Calculated properties

At the GGA-PBEsol level, the (100) facet of orthorhombic NbMo (space group Cmmm) (8.0 Å film) shows a vacuum work function of 3.8 eV.
According to AM05+SOC, Si on the Ge site (Si_{Ge}) in tetragonal MgY2Ge2 (space group P4/mbm) (25% Si) has a near-Fermi-level density of states (DOS, window half-width ≈ 0.4 eV) of 0.326 states/eV per atom.
According to MACE-MPA-0 (machine-learned potential), cubic CoTc3 (space group Pm-3m) has a bulk elastic modulus of 304 GPa.
At the PBE+D3(BJ) level, a sheet of SnSSe (space group P3m1) (4 layers) shows a cleavage energy of 0.3 J/m².
At the r²SCAN level, trigonal ordered Sn0.5Si0.5O2 (space group P321) shows a density of 3.004 g/cm³, an average nearest-neighbor distance ⟨d_NN⟩ of 1.743 Å, a cell length c of 9.584 Å and an average distance d_avg from Sn to the 4 nearest atoms of 1.933 Å.
At the PET-MAD-S 1.6 (machine-learned potential) level, triclinic Mg4Si3GeN8 (space group P1) shows a VRH shear modulus G of 105.3 GPa, a Young's modulus (Voigt–Reuss–Hill average) of 261.4 GPa, a maximum zone-centre phonon frequency ω_max of the modelled cell of 922.8 cm⁻¹, a mixing enthalpy with respect to Pna21 MgGeN2 and Pna21 MgSiN2 of 2.407 meV/atom, a Voigt-Reuss-Hill Poisson ratio ν_VRH of 0.241 and a polycrystalline P-wave velocity of 9.408 km s⁻¹.
According to GGA-PBE, the (100) surface of Pb6S5Se (space group C2/m) (19.2 Å film) has a calculated E_gap of 0.3 eV.
At the MACE-MPA-0 (machine-learned potential) level, the (010) facet of orthorhombic Ta3Mo2 (space group Fmmm) (6.9 Å film) shows a specific surface energy of 2.5 J/m².
At the GGA-PBE level, a neutral Hg-on-Cd antisite (next to 1 S and 3 Se) in Cd2HgS2Se (space group P3m1) (24-atom cell) shows an average outward relaxation of the first-neighbor shell around the defect of 0.029 Å and a maximum host-atom displacement of 0.032 Å.
At the rSCAN level, the (10-10) facet of wurtzite aluminum phosphide (space group P6_3mc) (16.7 Å film) shows a conduction band minimum below the vacuum level of 3.9 eV.
According to GGA-PBEsol, orthorhombic Mg4AsBrCl4 (space group Amm2) has a low-frequency dielectric constant of 18.
At the PW91 level, orthorhombic GaAlNAs (space group Pmc2_1) shows a near-Fermi-level density of states (DOS, window half-width ≈ 0.4 eV) of 0.031 states/eV per atom.
According to GGA-PBEsol, the (111) facet of cubic tungsten (space group Im-3m) (3.6 Å film) has a near-Fermi-level density of states (DOS, window half-width ≈ 0.2 eV) of 1.734 states/eV per atom.
According to PBEsol+D3(BJ), Te on the As site (Te_{As}) (5-fold site) in monoclinic In3GaAs2Sb2 (space group Pm) (1 in 8) has a near-Fermi-level density of states (DOS, window half-width ≈ 0.4 eV) of 0.391 states/eV per atom.
At the AM05 level, Sn on the In site (Sn_{In}) in trigonal Sc2InN3 (space group P-3m1) (1 in 8) (remark: doubtful: it includes the strain energy of another functional's geometry) shows a substitutional energy of 0.1 eV.
According to PBE0@PBE, the (110) facet of rocksalt calcium selenide (8.3 Å film) has a calculated E_g^dir of 3.651 eV. Experimentally, bulk CaSe (Fm-3m) has a smallest direct gap of 4.9 eV (at an unstated temperature).
According to PET-OMAD-S (machine-learned potential), rhombohedral SnGeSeTe (space group R3m) has a heat of formation of -0.3 eV atom⁻¹.
At the GGA-PBE level, a sheet of Hf2Zr2TeSe3S4 shows a valence band maximum below the vacuum level of 5.5 eV.
According to PBE+D3(BJ), trigonal ordered SbCl1.5I1.5 (space group P31m) has an average volume per atom of 35 A^3/atom.
At the GGA-PBE level, the (010) surface of MnNiP (space group Pnma) (5.2 Å film) shows a near-Fermi-level density of states (DOS, window half-width ≈ 0.2 eV) of 0.689 states/eV per atom, a spin polarization P close to the Fermi level of -11.82 % and a largest atomic spin magnetic moment of 3.322 μB.
According to r²SCAN, the (11-20) facet of 1H-CaAlSi (4.2 Å film) has a vacuum work function of 3.8 eV.
According to SevenNet-l3i5 (machine-learned potential), orthorhombic V4Co2Ni2Si3Ge (space group Fmm2) has a bulk elastic modulus of 224 GPa.
According to DFT-LDA, orthorhombic tellurium (space group Cmmm) has a calculated E_gap of 0.0 eV. As measured, Te (P3121) has a band gap of 0.33 eV.
At the PET-OMat-S (machine-learned potential) level, a neutral N vacancy (V_{N}) (next to 2 Sn and 4 Ti) in monoclinic Ti5SnN6 (space group C2/m) (24-atom cell, from the pure elements) shows a ΔE_f of 0.9 eV.
At the vdW-DF-cx level, a neutral Ti-on-Si antisite (site 1 of 2) in HfTiSi2O8 (space group I-4m2) (36-atom cell, from the pure elements) (remark: doubtful: it includes the strain energy of another functional's geometry) shows a ΔE_f of -0.5 eV.
According to GGA-PBE, the (001) surface of rutile WO2 (space group P42/mnm) (4.1 Å film) has a specific surface energy of 1.7 J/m².
According to GGA-PBE, rhombohedral RbKSn2O3 (space group R-3m) has a conduction-band effective mass of 0.32 m_e.
At the DFT-LDA level, the (110) facet of hafnon (hafnium silicate) (7.0 Å film) (remark: doubtful: it includes the strain energy of another functional's geometry) shows a specific surface energy of 1.8 J/m².
At the r²SCAN level, a neutral Cu interstitial in AgTaS3 (space group Cmcm) (30-atom cell) (remark: doubtful) shows a near-Fermi-level density of states (DOS, window half-width ≈ 0.4 eV) of 0.120 states/eV per atom.
According to HSE, Sr substituting for Sc (site 1 of 2) in Sc2InAlN4 (space group P2/m) (under -0.5% of biaxial strain in the (001) plane (on the ordered crystal's own axes), 1 in 8) has a calculated max. energy gap near E_F of 2.031 eV and a calculated electronic gap between occupied and empty levels of 0.000 eV.
At the GGA-PBE level, the (110) facet of α-iron (9.8 Å film) (remark: doubtful: it includes the strain energy of another functional's geometry) shows a specific surface energy of 2.5 J/m². Experiment gives Fe (δ, Im-3m) a mean surface energy of 1.91 J/m² (at melting point, in argon, zero creep).
According to WC, the (001) facet of B1 lutetium nitride (9.5 Å film) (remark: doubtful: it includes the strain energy of another functional's geometry) has a specific surface energy of 1.3 J/m².